Simulation summary

| crystal | symmetry | case | method | remark | result | experiment |
|---|---|---|---|---|---|---|
| W2IrRh (110) surface | P4/mmm | 3.9 Å slab | DFT (r2SCAN) | doubtful | density of electronic states g(E) within roughly 0.2 eV on either side of the Fermi level 0.862 states/eV per atom | - |
| Tl2InN3O6 | C2 | - | DFT (r2SCAN) | - | calculated bandgap energy 1.5 eV | - |
| VCr2AlB4 | Pmmm | - | PBEsol+DMFT | - | maximum long-time d-shell magnetic moment in the paramagnetic phase 0.231 μ_B; maximum short-time (τ = 0) d-shell moment 1.886 μ_B | - |
| HfTi2Si2 | P4/mbm | - | hybrid DFT (HSE06) | - | density of electronic states g(E) within roughly 0.4 eV on either side of the Fermi level 0.527 states/eV per atom | - |
| Y3AsS2 (10-10) surface | P-3m1 | 13.6 Å slab | DFT (LDA) | - | work function φ 3.6 eV | - |
| NaVF4 | P21/c | - | DFT-PBEsol | - | magnetic moment 0.3 Bohr magnetons per atom | - |
| Ag4Cu (001) surface | P4/nmm | 19.1 Å slab | DFT (r2SCAN) | - | calculated bandgap energy 0.0 eV | - |
| ZrIBr2 | Amm2 | neutral Zr-on-I antisite, 32-atom cell | vdW-DF2 | - | calculated HOMO-LUMO gap 0.000 eV | - |
| ScInO (10-11) surface | R-3m | 11.8 Å slab | v2-sregTM | - | work function φ 3.5 eV | - |
| Fr2TlRhF6 | Fm-3m | Pb_Tl defect, site fraction 1/4 | M06-2X | - | cell spin magnetic moment 1 μ_B; largest on-site spin moment 0.292 μ_B | - |
| wurtzite cadmium sulfide | P6_3mc | Mo_Cd defect, site fraction 1/18 | r2SCAN0 | doubtful | calculated largest energy gap near the Fermi level 1.261 eV; cell spin magnetic moment 2 μ_B; largest on-site spin moment 2.314 μ_B | undoped CdS (P63mc): band gap 2.42 eV |
| LiYS2 | I4_1/amd | Li_Y (q = 0) defect, relative to the pure elements, supercell of 32 atoms | r2SCAN+D3(BJ) | - | ΔEf 6.5 eV | - |
| Mn3FeIr12 | Im-3m | - | DFT-PBEsol | - | atomic volume 13 Å3/atom | - |
| Sc2Cu2Zn3 (100) surface | C2/m | 4.2 Å slab | DFT-PBEsol | - | specific surface energy 1.5 J m⁻² | - |
| In4P2AsSb | P3m1 | (11-20) surface, 10.7 Å film | DFT (r2SCAN) | - | EA 4.0 eV | - |
| RbBC4N4 (rubidium tetracyanoborate) | I4_1/a | V_Rb (q = 0) defect, supercell size: 40 atoms | DFT (LDA) | - | cell spin magnetic moment 1 μ_B; largest on-site spin moment 0.065 μ_B | - |
| TaW3S2Se6 | Pm | V_Se (q = 0) defect (site 3 of 6), supercell size: 24 atoms | r2SCAN+rVV10 | doubtful: the average over energy may be far from the value at the Fermi level itself, and can even change the other way | density of electronic states g(E) within roughly 0.4 eV on either side of the Fermi level 0.148 states/eV per atom | - |
| HfAgZn14 | Amm2 | V_Zn (q = 0) defect (next to 1 Ag, 1 Hf and 12 Zn), supercell size: 32 atoms | optB88-vdW | - | density of electronic states g(E) within roughly 0.4 eV on either side of the Fermi level 0.314 states/eV per atom | - |
| stannite copper cadmium tin selenide | I-42m | Ta_Sn defect, site fraction 1/4 | hybrid DFT (HSE06) | - | calculated largest energy gap near the Fermi level 0.967 eV; calculated HOMO-LUMO gap 0.000 eV | undoped Cu2CdSnSe4 (I-42m): band gap 0.9 eV |
| Y3RhPd2InSn2 | Cm | neutral Pd interstitial, 27-atom cell | r2SCAN+rVV10 | - | density of electronic states g(E) within roughly 0.4 eV on either side of the Fermi level 0.445 states/eV per atom | - |
| K8Au4P2BiSb | Imm2 | - | DFT (r2SCAN) | - | me* 0.37 m_e | - |
| InGaAl3P5 | P1 | V_Al (q = 0) defect (site 2 of 3), relative to the pure elements, supercell of 40 atoms | PET-OMat-S (machine-learned potential) | - | ΔEf 5.0 eV | - |
| PdGa3 (100) surface | Cmcm | 5.1 Å slab | hybrid DFT (HSE06) | doubtful: it includes the strain energy of another functional's geometry | specific surface energy 0.9 J m⁻² | - |
| MnFePd2Ni4 | P4/mmm | ε_biaxial = +0.5%, strain plane (001) | DFT (r2SCAN) | - | density of electronic states g(E) within roughly 0.4 eV on either side of the Fermi level 0.533 states/eV per atom; largest on-site spin moment 3.825 μ_B | - |